Simulation summary

* C$_2$H$_4$Sb$_4$ (Cc), at 4.5 GPa: revM06 computed minimum direct energy gap 2.096 eV
* CuLaS$_3$Sr (Cmcm), -0.8% uniaxial strain along [010]: GAM computed minimum direct energy gap 1.900 eV; vs experiment: unstrained CuLaS3Sr (alloy, Pnma): band gap 1.86 eV (diffuse reflectance)
* Al$_2$Ga$_5$P$_5$Sb$_2$ (R3m): TASK computed minimum direct energy gap 0.580 eV
* Al$_2$Cd$_2$Se$_3$Te$_2$ (P$\bar{3}$m1): r2SCAN0 computed minimum direct energy gap 2.836 eV
* Na3Cl2Br (P-3m1): HSE06@PBE computed minimum direct energy gap 5.452 eV
* Se$_3$SnTh (P2$_1$/m): DD-RSH-CAM computed minimum direct energy gap 1.341 eV
* InGa3N4 (Pmm2): B3LYP computed minimum direct energy gap 2.401 eV; vs experiment: InGa3N4 (alloy, P63mc): band gap 2.55 eV (film, 105 nm, 295 K, optical transmission)
* Li$_2$Pb$_2$Se$_3$ (C2/m): sX-LDA computed minimum direct energy gap 1.255 eV
* Al$_2$InN$_4$Sc (P3m1): HSE03 computed minimum direct energy gap 2.469 eV
* C$_{10}$H$_{12}$Sb$_2$O$_4$ (P$\bar{1}$): HSE06+D3 computed minimum direct energy gap 4.479 eV
* Al$_8$AsN$_4$P$_3$ (Cm), +0.75% uniaxial strain along [010]: HSE06 hybrid DFT computed minimum direct energy gap 0.781 eV, strain energy per atom 0.504 meV/atom, uniaxial normal stress (compression negative) 1.516 GPa
* AlLa$_2$O$_6$Sc (R$\bar{3}$): QSGW computed minimum direct energy gap 7.268 eV, median energy of optical excitations 11.50 eV
* SbSe$_2$ (C2/m): HSE06+D3 computed minimum direct energy gap 1.423 eV
* ZnY2SiN4 (I-42m): r2SCANh computed minimum direct energy gap 2.850 eV
* In3GaV4O16 (C2): MN15-L computed minimum direct energy gap 2.535 eV
* C14H14B2N2O12Pt (P-1), at 6 GPa: rev-vdW-DF2 computed minimum direct energy gap 1.091 eV
* Al$_3$Ga$_2$N$_5$ (I4/mmm): WC computed minimum direct energy gap 2.833 eV; vs experiment: Al0.6Ga0.4N (alloy, wurtzite, P63mc): band gap 4.72 eV (film, 295 K, optical transmission)
* GaIn$_2$SSe$_2$ (P3m1): r2SCAN+D4 computed minimum direct energy gap 0.981 eV
* AgAu$_2$CuIn$_4$Te$_8$ (Amm2), +3% biaxial strain in the (001) plane, other dimensions held: HSE06 hybrid DFT computed minimum direct energy gap 0.184 eV
* yttrium scandate (Pmn2$_1$): HSE06 hybrid DFT computed minimum direct energy gap 3.826 eV, hole eff. mass (directional harmonic avg.) 2.044 m_0
* Mo$_3$Se$_8$W (P$\bar{6}$m2), -1% biaxial strain in the (0001) plane: evGW0@r2SCAN computed minimum direct energy gap 2.163 eV
* InS (Pnnm), +3% shear strain between [010] and [001]: DD-r2SCANH computed minimum direct energy gap 2.710 eV; vs experiment: unstrained InS (Pnnm): smallest direct gap 2.44 eV (single crystal, 300 K, optical measurements)
* mercury(I) iodide (I4/mmm), at 1 GPa: HSE06+D3 computed minimum direct energy gap 2.600 eV, hole eff. mass (directional harmonic avg.) 0.490 m_0
* Al2PN (Amm2): HSE12s computed minimum direct energy gap 1.079 eV